Calculated properties

* zinc-blende indium(III) antimonide (F-43m, no. 216): DFT-LDA Vickers hardness (empirical estimate) 3.436 GPa, longitudinal speed of sound in a polycrystal 3.632 km/s, transverse speed of sound in a polycrystal 1.977 km/s, elastic Debye temperature 203.2 K; vs experiment: Knoop hardness 2.16 GPa, longitudinal speed of sound 3.59 km/s (293 K), transverse speed of sound 1.91 km/s (293 K), Debye temperature 202 K
* tetragonal GaGeSbSe4 (I-4m2, no. 119), P = 1.5 GPa: PW91 density of states within about 0.2 eV of the Fermi level 0.283 states/eV per atom
* CdZnGe2O6 (R3): MACE-MPA-0 (machine-learned potential) lowest optical phonon at the zone centre (negative if imaginary) 85.24 cm⁻¹
* trigonal Al2InP3 (P3m1, no. 156), +2% uniaxial deformation along [1-100], cell otherwise fixed: GW (G₀W₀@PBE) calculated smallest direct gap 2.248 eV
* monoclinic ordered Mg0.625Zn0.375S0.5Se0.5 (Cm, no. 8), at the lattice parameters of Cd5Zn3S4Se4: revTPSS calculated smallest direct gap 1.911 eV
* ordered TiSe0.25S1.75, isolated sheet: WC calculated band gap 0.00 eV
* rhombohedral CdK4P2 (R-3m, no. 166), -0.8% [11-20] uniaxial strain: HSE06@PBE calculated band gap 1.45 eV
* Sr2Y2Fe4O11 (Cmmm): PBE+U largest spin moment on one atom 4.250 μB
* cubic cadmium thiogallate (Fd-3m, no. 227), at the lattice parameters of CdIn2S4: DFT (PBEsol) (remark: doubtful) mean electronic relative permittivity 9.460, long-wavelength refractive index (mean over directions) 3.076; vs experiment: unstrained CdGa2S4 (I-4): refractive index 2.3 (in the basal plane); unstrained CdGa2S4 (I-4): electronic permittivity 6.2 (along c, 300 K)
* rhombohedral ordered In0.25Ga0.75BO3 (R32, no. 155), -2.4% isotropic strain within the (0001) plane: DFT (PBE) (remark: doubtful) energy relative to the unstrained cell 16.89 meV/atom
* NiSiAs (F-43m): DFT-LDA energy of formation -0.20 eV/atom
* orthorhombic ordered WS1.5Se0.5 (Pmm2, no. 25): MACE-MPA-0+D3(BJ) (machine-learned potential) volume 18.5 Å³/atom
* Cd3Zn2S3Se2 (R3m), -1.5% uniaxial strain along [1-100]: DFT (PBEsol) mean transverse strain 0.511 %
* trigonal ordered AlSe0.5S0.5 (P-3m1, no. 164), at the lattice parameters of Ga2SeS: PBE0@PBE calculated smallest direct gap 3.713 eV
* Mg3GaAs (Pm-3m): r2SCAN meta-GGA density of states within about 0.2 eV of the Fermi level 0.483 states/eV per atom, shear modulus (Hill average) 19.86 GPa, Young's modulus (Hill average) 51.66 GPa, elastic constant C11 94.23 GPa, elastic constant C12 17.67 GPa, elastic constant C44 12.38 GPa
* orthorhombic Fe3TiB4 (Cmcm, no. 63): DFT (PBE) energy of formation -0.45 eV/atom
* fcc metallic rhodium: PBE+rVV10L density of states within about 0.2 eV of the Fermi level 1.331 states/eV per atom, mean Fermi velocity 5.987 10⁵ m/s, shear modulus (Hill average) 161.4 GPa, Young's modulus (Hill average) 403.7 GPa, elastic constant C11 431.2 GPa, elastic constant C12 189.9 GPa; vs experiment: shear modulus 147.1 GPa (fcc), Young's modulus 372 GPa (298 K), C11 412.6 GPa (single crystal, 300 K), C12 194 GPa (fcc, 300 K)
* pyrite palladium diselenide, -2% [111] uniaxial strain: DFT (PBEsol) density of states within about 0.4 eV of the Fermi level 0.556 states/eV per atom, energy relative to the unstrained cell 1.796 meV/atom, uniaxial stress, positive in tension -1.493 GPa
* Pb2Si3CGe4 (R3m), at 4.5 GPa: AM05 density of states within about 0.2 eV of the Fermi level 0.242 states/eV per atom
* hexagonal AlCd3 (P-6m2, no. 187): SCAN (remark: doubtful: it includes the strain energy of another functional's geometry) energy of formation 0.10 eV/atom
* orthorhombic titanium monosilicide (Cmmm, no. 65): LAK volume 14.7 Å³/atom
* monoclinic ordered Mg0.5Zn0.5H2O2 (P2/m, no. 10), +2.4% isotropic strain within the (100) plane: PBE+D3(BJ) lattice constant a 4.515 Å, lattice constant b 3.260 Å, lattice constant c 5.640 Å, density 3.155 g/cm³, mean distance to the nearest neighbour 1.206 Å, strain normal to the (100) plane -1.222 %
* monoclinic NbVO4 (P21, no. 4), +2% [100] uniaxial strain: DFT (PBEsol) density of states within about 0.4 eV of the Fermi level 0.441 states/eV per atom, spin polarisation near the Fermi level 72.04 %, largest spin moment on one atom 1.624 μB, energy relative to the unstrained cell 2.253 meV/atom, uniaxial stress, positive in tension 3.581 GPa
* tetragonal Al3CoPtIr (P4mm, no. 99), -0.8% [100] uniaxial strain: PET-OMat-S (machine-learned potential) volume 13.4 Å³/atom
* orthorhombic ordered Cd0.75Zn0.25Te (Cmmm, no. 65): r2SCAN meta-GGA lattice constant a 8.626 Å, lattice constant b 12.00 Å, lattice constant c 4.272 Å, density 6.858 g/cm³, mean distance to the nearest neighbour 2.845 Å
* monoclinic ordered Ge0.25Si0.75O2 (C2/m, no. 12): DFT (PBE) hole mass (harmonic mean over directions) 1.311 m_e
* RbCrS2O6 (P63mc): PBE+U energy of formation -1.97 eV/atom
* monoclinic SnNiAg2 (Pm, no. 6), +0.75% isotropic strain within the (001) plane: PET-OMat-S (machine-learned potential) volume 17.4 Å³/atom
* trigonal magnesium antimonide (P-3m1, no. 164), +0.5% isotropic strain within the (11-20) plane: MS2 energy relative to the unstrained cell 0.307 meV/atom, mean in-plane stress, positive in tension 0.386 GPa
* Ti2CS (P63/mmc): optB86b-vdW density of states within about 0.2 eV of the Fermi level 0.255 states/eV per atom
* monoclinic Zr3Si3N8 (Pm, no. 6): DFT (PBEsol) density 4.191 g/cm³, mean distance to the nearest neighbour 1.825 Å, lattice constant a 7.906 Å, lattice constant b 3.154 Å, lattice constant c 8.329 Å, β of the conventional cell 116.3 °
* orthorhombic ordered Zr0.5Ti0.5Si (Cmmm, no. 65): RPBE (remark: doubtful) density of states within about 0.2 eV of the Fermi level 0.517 states/eV per atom